Crystal & Space group & Method & Remark & Calculated electronic band gap [eV] & lab value \\
\hline
SmZn2Al2 & I4/mmm & r2SCAN & 4f levels left out & 0.00 & - \\
Ba$_{2}$Be$_{2}$HfO$_{6}$ & R$\bar{3}$m & HSE06 & - & 6.31 & - \\
SrMn5O6 & C2 & r²SCAN+U & - & 1.22 & - \\
Ba$_{2}$ZrTiS$_{6}$ & P3m1 & r²SCAN+rVV10 & - & 0.00 & - \\
YCo$_{2}$B$_{6}$ & Immm & PBE & - & 0.00 & - \\
Li$_{2}$MnO$_{2}$ & I2$_{1}$2$_{1}$2$_{1}$ & HSE06 & - & 3.51 & - \\
AlGe$_{2}$As$_{3}$ & R3m & HSE06 & - & 0.00 & - \\
In4GaP5 & I-4 & r2SCAN & - & 1.23 & Ga0.2In0.8P (alloy, F-43m): band gap 1.54 eV (single crystal, 300 K, direct, absorption) \\
MnF$_{4}$ & P$\bar{1}$ & HSE06 & - & 3.05 & - \\
PbFCl-type BiOBr & - & DD-RSH-CAM with spin-orbit coupling & - & 3.17 & band gap 2.92 eV (experimental value quoted from Springer Materials) \\
SrCaIrH5 & P4/nmm & HSE06 & - & 1.32 & - \\
TlLaO2 & P63/mmc & HSE06 & - & 2.70 & - \\
3R-Ta$_{2}$CS$_{2}$ & - & HSE06 & - & 0.00 & - \\
double perovskite La$_{2}$ZnTiO$_{6}$ & - & r²SCANh & - & 4.34 & band gap 3.9 eV (powder, diffuse reflectance) \\
SiH$_{3}$Cl & P2$_{1}$/c & r²SCAN+D4 & - & 5.97 & - \\
CaCl$_{2}$ & R$\bar{3}$m & HSE06 & - & 6.74 & CaCl2 (Pnnm): band gap 10.5 eV (single crystal, XPS and quantum yield) \\